## calcite-type FeBO3 (R-3c)
optB86b-vdW results
volume: 9 Å^3/atom
expt.: volume = 8.95 Å³/atom (diffraction)